{"compound": "orthorhombic NbTaW2", "space_group": "Cmm2, #35", "method": "PET-OMat-S (machine-learned potential)", "volume per atom [Å3/atom]": 17.1}
{"compound": "antifluorite Rb2S", "system": "at 6 gigapascals", "method": "GW (G₀W₀@PBEsol)", "computed electronic band gap [eV]": 4.00}
{"compound": "tetragonal PbS3Ti", "space_group": "P4mm, #99", "method": "GGA-PBEsol", "remark": "without LO-TO splitting", "highest phonon wavenumber at q = 0 (without LO–TO splitting) [cm-1]": 462}
{"compound": "cubic I4Li3Na", "space_group": "Pm-3m, #221", "method": "GGA-PBEsol", "remark": "doubtful", "harmonic average of the effective mass of holes over crystal directions [mₑ]": 0.667}
{"compound": "wurtzite OZn", "system": "ε_biax = +2.4% in the (0001) plane", "method": "GGA-PBEsol", "strain perpendicular to the (0001) plane [%]": -2.600}
{"compound": "fcc Ir", "system": "at 2.5 gigapascals", "method": "r²SCAN", "resistivity ρ at 300 K [micro-ohm cm]": 4.5, "observed": "Ir (Fm-3m) at ambient pressure: resistivity = 5.3 μΩ cm (293 K)"}
{"compound": "trigonal MgPbSe3Sn", "space_group": "P3m1, #156", "method": "BLYP", "computed Eg (direct) [eV]": 0.654}
{"compound": "cubic AgAlPtRu", "space_group": "F-43m, #216", "method": "r²SCAN", "heat of formation [eV/atom]": -0.17}
{"compound": "tetragonal GeHf2", "space_group": "I4/mcm, #140", "method": "r²SCAN", "density of electronic states g(E) within roughly 0.2 eV on either side of the Fermi level [states/eV per atom]": 0.325, "Drude ħω_p (rms average over x, y and z) [eV]": 3.769, "ħω_p,ab [eV]": 2.867, "free-carrier plasma energy in the c direction [eV]": 5.115, "ρ0λ averaged over transport directions [10⁻¹⁶ Ω m²]": 19.27, "ρλ perpendicular to the c-axis [10⁻¹⁶ Ω m²]": 30.07}
{"compound": "CaSb2O6", "space_group": "P-31m", "system": "on the lattice of PbSb2O6", "method": "PBE0@PBE", "computed Eg (direct) [eV]": 5.401}
{"compound": "Heusler HfCu2Al", "space_group": "Fm-3m", "method": "GGA-PBEsol", "density of electronic states g(E) within roughly 0.2 eV on either side of the Fermi level [states/eV per atom]": 0.300, "avg. Fermi velocity vF [10⁵ m/s]": 7.683, "Hill shear modulus [GPa]": 55.10, "Young's modulus E in the Hill approximation [GPa]": 146.9, "C11 [GPa]": 192.6, "C12 [GPa]": 123.9}
{"compound": "A15 V3Si", "space_group": "Pm-3n", "system": "on the lattice of V3Co", "method": "GGA-PBE", "computed electronic band gap [eV]": 0.00, "observed": "unstrained V3Si (Pm-3n): band gap = 0 eV (a metal, no gap)"}
{"compound": "TiAg2Al", "space_group": "P4mm", "method": "GGA-PBEsol", "resistivity ρ at 300 K [micro-ohm cm]": 17.1}
{"compound": "tetragonal MoN3TiZr", "space_group": "I4mm, #107", "system": "keeping the HfZrTiN3 lattice", "method": "GGA-PBEsol", "density of electronic states g(E) within roughly 0.2 eV on either side of the Fermi level [states/eV per atom]": 0.500}
{"compound": "antifluorite Li2O", "method": "PET-OMat-S (machine-learned potential)", "remark": "without LO-TO splitting", "highest phonon wavenumber at q = 0 (without LO–TO splitting) [cm-1]": 525, "observed": "highest zone-centre phonon = 520 cm⁻¹ (antifluorite, powder, Raman spectroscopy)"}
{"compound": "hcp Ag", "space_group": "P63/mmc", "method": "GGA-PBEsol", "remark": "without LO-TO splitting", "highest phonon wavenumber at q = 0 (without LO–TO splitting) [cm-1]": 172}
{"compound": "trigonal C2HfSi", "space_group": "P3m1, #156", "method": "AM05", "electron effective mass m* [mₑ]": 0.33}
{"compound": "cubic Mg3O4Zn", "space_group": "Pm-3m, #221", "method": "GGA-PBEsol", "ω_max(Γ) of the simulation cell [cm-1]": 513.2, "energy relative to the composition-weighted average of MgO and ZnO in their Fm-3m forms [meV per atom]": -5.611}
{"compound": "2H-CSi", "system": "ε_biax = +1% in the (0001) plane", "method": "PBEsol on HSE06 bands+SOC", "electron mobility (directional average, 300 K) [cm² V⁻¹ s⁻¹]": 1470, "electron mobility at 300 K averaged over directions in the strained plane [cm² V⁻¹ s⁻¹]": 1213, "electron mobility μe normal to the strain plane at 300 K [cm² V⁻¹ s⁻¹]": 1985, "p-type carrier mobility at 300 K (orientational average) [cm² V⁻¹ s⁻¹]": 138.8, "in-plane averaged hole mobility μh (strained plane, T = 300 K) [cm² V⁻¹ s⁻¹]": 114.8, "hole mobility perpendicular to the strained plane at 300 K [cm² V⁻¹ s⁻¹]": 186.8, "observed": "unstrained CSi (4H): electron mobility = 1000 cm²/(V s) (bulk mobility, upper value); unstrained CSi (phase not stated): hole mobility = 115 cm²/(V s)"}
{"compound": "tetragonal AlB2N2P", "space_group": "I-4m2, #119", "system": "ε_biax = -2.4% in the (001) plane", "method": "HSE06@PBE", "computed electronic band gap [eV]": 1.83}
{"compound": "tetragonal HfO8Si2Zr", "space_group": "I-4m2, #119", "method": "LAK", "remark": "doubtful: it includes the strain energy of another functional's geometry", "heat of formation [eV/atom]": -3.51}
{"compound": "hexagonal HfS", "space_group": "P-6m2, #187", "system": "keeping the TiS lattice", "method": "r²SCAN", "mean distance to the closest neighbouring atom [Å]": 2.477, "⟨d⟩ from the Hf site to its 6 NNs [Å]": 2.477}
{"compound": "tetragonal Al2PSb", "space_group": "P-4m2, #115", "method": "DFT-LDA", "remark": "doubtful", "electron effective mass m* [mₑ]": 0.21}
{"compound": "clausthalite (PbSe)", "system": "+4.5% [001] uniaxial strain", "method": "SCAN", "electron effective mass m* [mₑ]": 0.15, "observed": "unstrained PbSe (Fm-3m): electron mass = 0.07 m_e (300 K)"}